Sr2HfTiO6 (Fm-3m)
functional: PET-MAD-S 1.6 (machine-learned potential)
V/N: 12.9 Å³/atom

GeWO5 (I4mm)
functional: DFT (PBE)
V/N: 16.6 Å³/atom

Pb2NbSnO6 (P4mm)
functional: MACE-MPA-0 (machine-learned potential)
remark: doubtful: it relaxed to a cell whose proportions differ from the given one's by over 8%
V/N: 15.6 Å³/atom

SrAl2ZrO6 (P4/mmm)
functional: MACE-MPA-0 (machine-learned potential)
V/N: 10.3 Å³/atom

Zr4Al2CN (P-3m1), -1.5% strain applied along the [11-20] axis
functional: PET-OMat-S (machine-learned potential)
V/N: 16.8 Å³/atom

Li2CdSiTe4 (I-4)
functional: MACE-MPA-0 (machine-learned potential)
V/N: 31.7 Å³/atom

TiNiSi2 (P4/mmm)
functional: DFT (PBE)
V/N: 12.9 Å³/atom

delta-HfN
functional: MS2
V/N: 11.4 Å³/atom
experiment: volume 11.53 Å³/atom (diffraction)

Sc4InN5 (I4/m), -1% biaxial strain in the (001) plane
functional: PET-OMat-S+D3(BJ) (machine-learned potential)
V/N: 11.4 Å³/atom

ZrPt2Se6 (P-3m1)
functional: GFN1-xTB (tight binding)
remark: doubtful: it relaxed to a cell whose proportions differ from the given one's by over 8%
V/N: 20.2 Å³/atom

hexagonal perovskite CsMgCl3, under biaxial strain of -4.5% in the (0001) plane
functional: DFT (LDA)
V/N: 23.1 Å³/atom

NiAs-type TiAs, under biaxial strain of +0.8% in the (0001) plane
functional: PET-MAD-S 1.6 (machine-learned potential)
V/N: 17.9 Å³/atom

IrPt2NiSi4 (Pm)
functional: DFT (LDA)
V/N: 13.7 Å³/atom

ordered Ga0.5Al0.5Sb (P3m1)
functional: DFT (LDA)
V/N: 28.4 Å³/atom

PbF2 (Fm-3m), -3% biaxial strain in the (111) plane
functional: PET-OMAD-S (machine-learned potential)
V/N: 16.7 Å³/atom
experiment: unstrained PbF2 (Fm-3m): volume 18.02 Å³/atom (diffraction)

V2InC (P63/mmc)
functional: PET-OMat-S (machine-learned potential)
V/N: 13.5 Å³/atom